PBE+D3(BJ) gives alpha-stannous oxide ((001) plane strained biaxially by +2.4%) a lowest Γ-point phonon frequency excluding acoustic modes (imaginary reported as negative) of 104.0 cm-1.
DFT (PBEsol) predicts that SnMn4N4 (P-43m) (remark: doubtful) has a volume of 12.5 Å3/atom.
r2SCAN+D3(BJ) predicts that ordered In0.75Ga0.25Se0.75S0.25 (P3m1) ((0001) plane strained biaxially by +1.5%) has a calculated bandgap energy of 0.58 eV.
DFT (PBE) gives V2In2O3S3 (C2) (↑↓↑↓ spin stacking of (100) planes) a crystallographic density D_x of 4.647 g/cc and a mean nearest-neighbor separation of 2.140 Å.
CHGNet 0.3.0 (machine-learned potential) gives rutile VO2 (P42/mnm) (remark: doubtful: it relaxed to a cell whose proportions differ from the given one's by over 8%) a G_VRH of 59.16 GPa, a VRH-averaged elastic modulus E of 162.2 GPa, an elastic stiffness constant C11 of 256.6 GPa, an elastic stiffness constant C12 of 203.9 GPa, an elastic stiffness constant C13 of 171.3 GPa and an elastic stiffness constant C33 of 277.1 GPa.
optB86b-vdW gives ScZn2CuSe4 (I-42m) a volume of 23.7 Å3/atom.
DFT (PBE) predicts that B2 nickel monoaluminide (Pm-3m) has an incompressibility of 160 GPa. As measured, NiAl (Pm-3m) has a bulk modulus of 158 GPa.
PET-MAD-S 1.6 (machine-learned potential) predicts that InGaAl2Sb4 (Cm) has a Debye temperature Θ_D from the average sound velocity of 239.1 K.
DFT (PBE) gives bcc titanium a density of states within about 0.2 eV of the Fermi energy of 2.453 states/eV per atom, an average band velocity magnitude at E_F of 2.850 10⁵ m/s and a highest spin magnetic moment among all atomic sites of 0.000 μB.
DFT (PBEsol) predicts that Al2Sc2YN5 (R3m) ((0001) plane strained biaxially by -1%) has a lattice parameter a of 3.083 Å, a lattice constant c of 38.20 Å, a crystallographic density D_x of 4.798 g/cc, a mean nearest-neighbor separation of 2.166 Å, a min. Sc–1NN distance of 2.205 Å and a longest Sc–neighbour distance in the first coordination sphere of 2.212 Å.
MS2 predicts that cubic hafnium dioxide (Fm-3m) has a hole effective mass (harmonic mean over directions) of 0.701 mₑ.
LDA+SOC predicts that ZnPb (P-6m2) (on the lattice of CdPb) has a density of states within about 0.2 eV of the Fermi energy of 0.457 states/eV per atom.
PBE+D3 predicts that Na2Be3S4 (P-6m2) (+2.4% biaxial strain in the (0001) plane) has a mean electronic dielectric constant ε_∞ of 3.731, a n_∞ (orientational average) of 1.932 and an extraordinary minus ordinary refractive index of -0.318.
rSCAN gives Au3CuSn4 (P-3m1) a volume of 21.8 Å3/atom.
DFT (PBEsol) gives Cd2ZnSeTe2 (Imm2) (+3% biaxial strain in the (100) plane) a calculated minimum vertical band gap of 0.166 eV.
r2SCAN meta-GGA predicts that NiAs-type zirconium monotelluride has a lowest Γ-point phonon frequency excluding acoustic modes (imaginary reported as negative) of 126.0 cm-1.
rev-vdW-DF2 predicts that lead metagermanate (Cmcm) has a calculated minimum vertical band gap of 1.898 eV.
PET-OMat-S (machine-learned potential) gives ordered In0.6Al0.4As0.4Sb0.6 (Imm2) (-1% strain applied along the [001] axis) a volume of 31.0 Å3/atom.
GFN1-xTB (tight binding) predicts that ordered W0.25Mo0.75SSe (Pm) ((001) plane strained biaxially by -1%) (remark: doubtful: it relaxed to a cell whose proportions differ from the given one's by over 8%) has a hole effective mass (harmonic mean over directions) of 1.024 mₑ, a strain-induced change in total energy of 2.064 meV per atom and an average in-plane stress (tensile positive) of -1.844 GPa.
MACE-MPA-0 (machine-learned potential) gives AlZr2C MAX phase ((0001) plane strained biaxially by -1%) a volume of 17.0 Å3/atom.
revTPSS gives ZrNbSi2 (Pmc21) a density of states within about 0.2 eV of the Fermi energy of 0.454 states/eV per atom.
MACE-MPA-0 (machine-learned potential) predicts that Sr2ZrNbO6 (Pmm2) (remark: without LO-TO splitting) has a maximum zone-center phonon frequency (no LO-TO splitting) of 651 cm-1.
DFT (PBEsol) predicts that titanium digermanide (Immm) has a volume of 15.7 Å3/atom. Experiment gives TiGe2 (Fddd) a volume of 15.97 Å³/atom (diffraction).
r2SCAN meta-GGA gives AlInNSb (R3m) a density of states within about 0.2 eV of the Fermi energy of 0.168 states/eV per atom.